CoO2Pd delafossite, +1.5% uniaxial strain along [0001], other dimensions held by PET-OMat-S (machine-learned potential) (remark: without LO-TO splitting) → ω_max(Γ) 655 cm^-1 [lab value: unstrained CoO2Pd (delafossite, R-3m): highest zone-centre phonon = 730 cm⁻¹ (single crystal)]
AsSeTlZn in R3m by LAK → mean atomic volume 28.3 Å3/atom
O6PbRuTe in P312, +2% biaxial strain in the (0001) plane, other dimensions held by DFT (PBEsol) → softest optical mode frequency at q = 0 (negative if unstable) 68.21 cm^-1
ordered Ba0.75Sr0.25Cl2 in Pm-3m by revTPSS (remark: doubtful: it includes the strain energy of another functional's geometry) → ΔHf -2.64 eV/atom
Hf2TiC3 in I4/mmm by PBEsol+DMFT → largest lasting magnetic moment of any d shell in the paramagnetic regime 0.042 Bohr magnetons, largest instantaneous d-shell magnetic moment 1.474 Bohr magnetons, quasiparticle mass enhancement 1.017
In3TiAl2Sb6 in Pmm2 by optB88-vdW → DOS near EF (about ±0.4 eV) 0.321 states/eV per atom, spin polarisation of the electronic states near the Fermi level 66.65 %, maximum spin magnetic moment on a single atom 0.801 Bohr magnetons
Cd3HgSSe2Te in Cm by DFT (PBEsol) → mean atomic volume 28.8 Å3/atom
CaIrRuSi2 in I-4m2, on the lattice of CaIrRuGe2 by PET-OMAD-S (machine-learned potential) → softest optical mode frequency at q = 0 (negative if unstable) 139.1 cm^-1